Calculated properties

EAM (force field) gives PdNi3 (space group P4/mmm) a V/N of 12.0 Å³/atom.

As measured, Pt3Fe (Pm-3m) has a volume of 14.42 Å³/atom (diffraction). DFT (PBE) predicts that L12 Pt3Fe (space group Pm-3m, No. 221) (remark: not the ground state) has a V/N of 14.9 Å³/atom.

rev-vdW-DF2 predicts that tetragonal Al2TlCP (space group P4mm, No. 99) has an E_f of 0.05 eV/atom.

SevenNet-0 (machine-learned potential) predicts that monoclinic In4N3F3 (space group C2, No. 5) has a bulk modulus K of 106 GPa.

In experiments on unstrained Pt2Si (Fe2P type, P-62m), a = 6.44, c = 3.573 Å. In experiments on unstrained Pt2Si (β, Fe2P type, P-62m), the density is 16.271 g/cm³ (X-ray density). DFT (PBEsol) predicts that Pt2Si (space group P-62m) (-1.5% uniaxial strain along [1-100]) has a unit-cell parameter a of 6.433 Å, a unit-cell parameter c of 3.565 Å, a volumetric mass density of 16.11 g/cc, an average nearest-neighbor distance of 2.412 Å, a shortest Si nearest-neighbour distance of 2.361 Å and a longest Si bond length in the first coordination shell of 2.541 Å.

DFT (PBEsol) predicts that In2GaAlO6 (space group R3) (+3% biaxial strain in the (0001) plane, other dimensions held) has an electron band mass of 0.20 mₑ.

In the lab, HgO (Imm2) shows a volume of 16.13 Å³/atom (diffraction). MACE-MPA-0 (machine-learned potential) gives cubic mercury monoxide (HgO) (space group F-43m, No. 216) a V/N of 18.7 Å³/atom.

DFT (PBEsol) predicts that triclinic LaB2O4Cl (space group P-1, No. 2) has a reciprocal of the direction-averaged inverse hole effective mass of 2.308 mₑ.

DFT (PBEsol) predicts that Sr3CuFe2O6 (space group P4/mmm) has a V/N of 12.8 Å³/atom.

DFT (PBEsol) predicts that trigonal ordered In0.5Al0.5N (space group P3m1, No. 156) has a reciprocal of the direction-averaged inverse hole effective mass of 0.400 mₑ.

PBE+U gives GdGaOSe2 (space group Pca21) an E_f of -2.08 eV/atom.

PET-MAD-S 1.6 (machine-learned potential) predicts that tetragonal ordered Sn0.25Ge0.75Se2 (space group P-4, No. 81) has a bulk modulus K of 19 GPa.